Calculated properties

r²SCAN predicts that HgF₂ (No. 62) (+3% uniaxial deformation along [100]) (remark: without LO-TO splitting) has a highest zone-center phonon of 388 cm-1.
MACE-MPA-0 (machine-learned potential) gives Ti3Ru4Ta (Pmmm) (remark: without LO-TO splitting) a highest zone-center phonon of 274 cm-1.
r2SCAN+D3(BJ) gives CoAsO₄ (No. 12) (pressure: 4 GPa) (remark: without LO-TO splitting) a highest zone-center phonon of 702 cm-1.
r²SCAN predicts that ordered Na₀.₅Li₀.₅InTe₂ (No. 82) (+3% shear, axes [001] and [100]) (remark: without LO-TO splitting) has a highest zone-center phonon of 266 cm-1.
r²SCAN predicts that MgCd3S2Se2 (R-3m) (remark: without LO-TO splitting) has a highest zone-center phonon of 296 cm-1.
DFT-LDA gives Zr4TiZn (P4/mmm) (remark: without LO-TO splitting) a highest zone-center phonon of 231 cm-1.
HSE predicts that MoSi (No. 198) (with the lattice vectors of VSi) (remark: without LO-TO splitting) has a highest zone-center phonon of 513 cm-1.
r2SCAN+D3(BJ) gives C₅N₄ (No. 161) (pressure: 1 GPa) (remark: without LO-TO splitting) a highest zone-center phonon of 2371 cm-1.
HSE gives Ga (No. 166) (pressure: 3 GPa) (remark: without LO-TO splitting) a highest zone-center phonon of 305 cm-1. In experiments on Ga (Cmce) at ambient pressure, the highest zone-centre phonon is 246 cm⁻¹ (Raman scattering).
PET-OMat-S+D3(BJ) (machine-learned potential) predicts that BiPS2I2 (Pm) (remark: without LO-TO splitting) has a highest zone-center phonon of 406 cm-1.
SevenNet-l3i5 (machine-learned potential) gives Tl₂PdHgBr₆ (No. 12) (remark: without LO-TO splitting) a highest zone-center phonon of 242 cm-1.
r²SCAN predicts that Cu₃TaS₂Te₂ (No. 35) (pressure: 4 GPa) (remark: without LO-TO splitting) has a highest zone-center phonon of 407 cm-1.